optB86b-vdW gives the (112̄0) rhombohedral ordered TiPtGe₀.₅Si₀.₅ surface (R3m) (slab thickness = 10.4 Å) an electron affinity χ of 4.3 eV.
PBE+D3(BJ) predicts that a two-dimensional crystal of tetragonal Sn₃PbO₄ (P4mm) (thickness of 3 layers) (remark: doubtful) has an electron affinity χ of 2.7 eV.
HSE06@PBE predicts that a film, in (110) orientation, of ordered Cd₀.₅Zn₀.₅Te (thickness ≈ 9 Å) has an electron affinity χ of 3.3 eV.
DFT (PBE) predicts that the (010) monoclinic LiSbSe₂ surface (Cm) (slab thickness = 8.4 Å) has an electron affinity χ of 4.8 eV.
r2SCAN meta-GGA predicts that the (110) zinc blende SnC surface (d_slab = 3.6 Å, hydrogen termination) has an electron affinity χ of 1.8 eV.
DFT (PBE) gives the (0001) surface of InGaO3 (R-3) (9.5 Å film) an electron affinity χ of 4.6 eV.
Experimentally, GeS (Pnma) has an electron affinity of 4.11 eV (photoemission ionisation energy minus band gap). rVV10 predicts that a two-dimensional crystal of orthorhombic GeS (Pnma) (thickness of 2 layers) has an electron affinity χ of 3.5 eV.
revPBE+D3(BJ) predicts that the (112̄0) trigonal Al₂NP surface (P3m1) (slab thickness = 10.5 Å) has an electron affinity χ of 4.0 eV.